Simulation summary

With SevenNet-l3i5 (machine-learned potential), we obtain for LaY2Fe9 (R-3m) a volume of 15.8 Å³ per atom. Calculations on F₆HfInNa (P312, No. 149) with PBEsol yield a mean electron mass of 0.72 electron masses. With r2SCAN, we obtain for BaGe3O4 (P-62c) (+2.4% biaxial strain in the (10-10) plane, other dimensions held) a mean electron mass of 0.47 electron masses. Calculations on CuInSn (F4̄3m, No. 216) with r2SCAN yield a density of states within about 0.2 eV of the Fermi level of 0.340 states/eV per atom and a mean Fermi velocity of 11.90 10⁵ m/s. Calculations on As₄In₂PbZn (I4̄2m, No. 121) with PET-OMat-S (machine-learned potential) yield a bulk modulus of 48 GPa. With LDA, we obtain for CsH₃Sr (Pm3̄m, No. 221) (under uniaxial strain of +2% in the [001] direction) a lowest optical phonon at the zone centre (negative if imaginary) of 62.96 cm⁻¹, a mean electronic relative permittivity of 3.595, a long-wavelength refractive index (mean over directions) of 1.896 and a birefringence (extraordinary less ordinary index) of 0.003. Calculations on C3H5N3O8 (Cmc21) (-1.5% biaxial strain in the (001) plane) with r2SCAN+D3(BJ) yield a lattice constant a of 13.77 Å, a lattice constant b of 9.310 Å, a lattice constant c of 5.800 Å, a density of 1.886 g/cm³, a mean distance to the nearest neighbour of 1.178 Å and a shortest distance from C to its first shell of neighbours of 1.086 Å. As measured, C3H5N3O8 (Cmc21) has a = 14.046, b = 9.607, c = 5.903 Å (293 K, diffraction, on the paper's own axes). With r2SCAN, we obtain for gallium oxide (Ga₂O₃) (Pnma, No. 62) (remark: doubtful: a label or description may not fit the structure that was computed) a volume of 11.7 Å³ per atom. Measurements on Ga2O3 (C2/m) find a volume of 10.44 Å³/atom (273 K, diffraction). With M06-2X, we obtain for CuAlS2 (P63/mmc) a calculated smallest direct gap of 5.137 eV and a median energy of the optical transitions of 9.963 eV. In experiments on CuAlS2 (I-42d), the band gap is 3.49 eV (300 K, optical). Calculations on CrCsH₆MgRb (P3m1, No. 156) (spins antiparallel between neighbouring (101̄0) planes) with HSEsol yield a largest spin moment on one atom of 1.987 μB. With r2SCAN, we obtain for AlGaN₈Sc₆ (C2, No. 5) a density of 4.573 g/cm³, a mean distance to the nearest neighbour of 2.175 Å, a lattice constant a of 10.80 Å, a lattice constant b of 6.280 Å, a lattice constant c of 5.421 Å and a β of the conventional cell of 109.2 °. With PBEsol, we obtain for AlFe₂Hf (Fm3̄m, No. 225) a density of states within about 0.4 eV of the Fermi level of 1.031 states/eV per atom, a spin polarisation near the Fermi level of -45.47 % and a largest spin moment on one atom of 0.480 μB. Calculations on AlAuSe₄Ti (I4̄, No. 82) (lattice parameters set to AgAlTiSe₄ values) with CAM-B3LYP yield a calculated band gap of 4.12 eV. Calculations on Ge₂O₆TiZr (Pm, No. 6) with r2SCAN yield an energy of formation of -2.54 eV per atom. With HSE06, we obtain for Nb7Ru (Im-3m) (+4.5% uniaxial strain along [001]) a volume of 17.4 Å³ per atom. Calculations on In4P2AsSb (Pmm2) with PET-OMat-S (machine-learned potential) yield a volume of 29.6 Å³ per atom.